Hf<sub>4</sub>N<sub>4</sub>At<sub>3</sub>Br [Fmm2] / HSE06+D3(BJ) / cell volume per atom 23.2 Å³/atom
ordered Hf<sub>0.5</sub>Ti<sub>0.5</sub>Ir<sub>3</sub> [Fm-3m] / r2SCAN+rVV10 / cell volume per atom 14.8 Å³/atom
zinc-blende MnN / BEEF-vdW / cell volume per atom 9.8 Å³/atom
HfPdCuIn [F-43m], +1.5% biaxial strain in the (110) plane / DFT (PBEsol) / cell volume per atom 16.8 Å³/atom
Pb<sub>3</sub>Sn<sub>3</sub>S<sub>2</sub>Se<sub>4</sub> [P-3m1], +2.25% uniaxial strain along [1-100] / rev-vdW-DF2 / cell volume per atom 28.5 Å³/atom
Cu2Sb-type MnAlGe [P4/nmm], -1% biaxial strain in the (110) plane / r2SCAN+rVV10 / cell volume per atom 14.5 Å³/atom; vs experiment: unstrained MnAlGe (P4/nmm): volume = 15.15 Å³/atom (diffraction)
Rb2ZrCl6 [R-3], +3.6% biaxial strain in the (11-20) plane / r2SCAN+D3(BJ) / cell volume per atom 30.0 Å³/atom; vs experiment: unstrained Rb2ZrCl6 (Fm-3m): volume = 29.29 Å³/atom (diffraction)
TlMgCuS<sub>2</sub> [P2/c], at 1.5 GPa / PET-OMAD-S (machine-learned potential) / cell volume per atom 21.0 Å³/atom